Calculated properties

crystal & space group & case & method & computed band-gap energy [eV] & experiment \\
\hline
monoclinic Hf2Ti4PdSb & Pm & - & HSE06 hybrid DFT & 0.00 & - \\
rhombohedral NaLi3Au4Br8 & R-3m & biaxial ε_∥ = +1.2%, (0001) plane & r2SCANh & 3.91 & - \\
orthorhombic Fr3KBrCl3 & Amm2 & - & HSE06 hybrid DFT & 5.23 & - \\
monoclinic Ag3In2 & C2/m & - & HSE12s & 0.00 & - \\
cubic PuRu3C & Pm-3m & - & HSE06 hybrid DFT & 0.00 & - \\
C6H12Se2 & P-1 & - & HSE06+D3 & 2.77 & - \\
orthorhombic TiPt3 & Pmmn & - & HSE06 hybrid DFT & 0.00 & - \\
CsKNa2Hg4P4 & I4mm & - & M06-SX & 0.39 & - \\
L12 YPt3 & Pm-3m & - & WC & 0.00 & - \\
tetragonal CoPt2Pd5 & I4/mmm & spin polarisation off & rSCAN & 0.00 & - \\
tetragonal MgScAlTe4 & I-4 & - & mTASK & 2.61 & - \\
trigonal BaTiSe3 (barium titanium selenide) & P3m1 & - & PBE0 & 1.88 & BaTiSe3 (P31c): band gap = 0.2 eV (lowest absorption edge in polarised infrared transmission) \\